ilmenite-type MnNiO₃ (space group R3̄), -3% (0001) biaxial strain
functional: HSE06
computed band gap: 3.63 eV
expt.: MnNiO3 (rhombohedral, R-3): band gap = 2.2 eV (nanostructure, UV-visible absorption)

Rb₄HClBr₂ (space group P2/m), -3% strain applied along the [001] axis
functional: HSE06
computed band gap: 4.51 eV

Sc₂InN₃ (space group Immm)
functional: HSE06
computed band gap: 2.26 eV

ScNiCuAl (space group F4̄3m)
functional: PBEsol
computed band gap: 0.00 eV

Heusler YAu₂In
functional: WC
computed band gap: 0.00 eV

Rb₂Ag₂SeTe (space group P6̄m2), -3% (101̄0) biaxial strain, out-of-plane dimension fixed
functional: ωB97X
computed band gap: 4.82 eV

AgCuMgSnTe4 (space group I-4), -2% uniaxial strain along [001]
functional: AK13
computed band gap: 0.67 eV

Au₂InZn₃ (space group P4̄m2), with the lattice vectors of Au₂InAl₃
functional: HSE06
computed band gap: 0.00 eV

Ta₄AlW₅ (space group P4/mmm)
functional: HISS+SOC
computed band gap: 0.00 eV

CsH₂N (space group Cm)
functional: LDA
computed band gap: 1.58 eV

Mn₂Fe₃ (space group Fmmm), 6 GPa
functional: PBEsol+DMFT
computed band gap: 0.00 eV

CuAu-type silver indium sulfide
functional: HSE06
computed band gap: 1.37 eV
expt.: AgInS2 (I-42d): band gap = 1.87 eV (300 K)